Calculated properties

According to GW (G0W0@PBE), fluorite-type SrCl2 in Fm-3m has a calculated VBM–CBM gap of 7.67 eV. In experiments on SrCl2 (Fm-3m), the band gap is 7.5 eV.
At the DFT (LDA) level, TaTi2C2N in P-3m1 (with the lattice vectors of Hf2TaC2N) shows a near-Fermi-level density of states (DOS, window half-width ≈ 0.2 eV) of 0.390 states/eV per atom.
At the DFT-PBEsol level, antiperovskite InSc3N in Pm-3m shows a lattice constant a of 4.420 Å, a density of 5.072 g/cc and a mean NN distance of 2.393 Å. In the lab, InSc3N (Pm-3m) shows a = 4.448 Å (diffraction).
At the DFT-PBEsol level, D022 Al3Ta shows a lattice constant a of 3.830 Å, a unit-cell edge length c of 8.505 Å, a density of 6.971 g/cc, a mean NN distance of 2.708 Å and an average distance from Ta to its 12 nearest neighbors of 2.810 Å. In experiments on it, a = 3.842, c = 8.553 Å (diffraction) and the density is 7.02 g/cm³ (given as specific gravity).
At the Stillinger-Weber (force field) level, Zn2SSe in P3m1 (+1.6% (0001) biaxial strain, out-of-plane dimension fixed) (remark: without LO-TO splitting) shows a top zone-centre optical mode of 432 cm^-1.
According to DFT-PBEsol, CuAgRhRu in F-43m (remark: without LO-TO splitting) has a top zone-centre optical mode of 240 cm^-1.
According to PET-OMAD-S (machine-learned potential), Zn3MgSe4 in Cm has a bulk modulus B_0 of 57 GPa.
According to WC, LiF ((111) biaxial strain, ε = +1%) has a volume of 8.5 Å3/atom. Measurements on unstrained LiF (Fm-3m) find a volume of 8.17 Å³/atom (diffraction).
According to DFT-PBEsol, AuCuPd2 in P3m1 (with the lattice vectors of Pd2CuIn) has a Fermi-surface average of v_F of 3.505 10⁵ m/s, a Drude plasma energy ħω_p averaged over directions of 4.766 eV, a Drude plasma frequency for light polarized in the basal plane of 4.989 eV, a Drude ħω_p (c-axis component) of 4.284 eV, an orientationally averaged ρλ figure of merit of 10.53 10⁻¹⁶ Ω m² and an ab-plane ρ × λ of 8.947 10⁻¹⁶ Ω m².
According to DFT (r2SCAN), AlBPSb in P3m1 has a volume of 19.5 Å3/atom.
At the DFT-PBEsol level, Ag2Na in Fd-3m shows an electrical resistivity at 300 K of 5.2 μΩ cm.
According to DFT-PBEsol, ZnCd3S4 in P-43m has a polycrystalline transverse sound velocity of 2.086 km s⁻¹ and a Debye temperature from elastic constants of 244.8 K.